rVV10 run on ZnSe (#180) finished: E_f = -0.5 eV/atom; vs measured: ZnSe (F-43m): formation enthalpy -38 kcal/mol (298 K)
HSE06 run on GaAlIn2N3Sb (#8) finished: lowest zone-center optical phonon frequency (negative if imaginary) = 56.17 cm^-1
HSE06 run on TlAgGeF6 (#149) finished: calculated band gap E_g = 5.1 eV
HSE06 run on HgZn2CdSe3Te (#8) finished: average volume per atom = 28 A^3/atom
PET-OMat-S (machine-learned potential) run on AlGaTe2 (#62) finished: average volume per atom = 31 A^3/atom
MACE-MPA-0 (machine-learned potential) run on InPd3Ca2 (#166) finished: average volume per atom = 21 A^3/atom
LDA run on AuScGe (#216), [111] axis strained uniaxially by -0.8% finished: calculated band gap E_g = 0.3 eV
PBEsol run on ZnCu2GeTe4 (#82), [100] axis strained uniaxially by -2% finished: average volume per atom = 26 A^3/atom
r²SCAN run on Ta2SrBaO6 (#123), under +3.6% shear between [001] and [110] finished: mean NN distance = 2.185 Å, shortest Ba–X distance (X in the first shell) = 2.872 Å, longest Ba–neighbour distance in the first coordination sphere = 2.943 Å
LDA run on Mg2C3 (#12), (100) in-plane biaxial strain of +1.5% finished: lowest zone-center optical phonon frequency (negative if imaginary) = 221.9 cm^-1
r²SCAN+D3(BJ) run on Na2TeO3 (#150) finished: average volume per atom = 15 A^3/atom; vs measured: Na2TeO3 (P21/c): volume 14.67 Å³/atom (diffraction)
HSE06 run on ZnPb3S3Te (#160) finished: calculated band gap E_g = 1.3 eV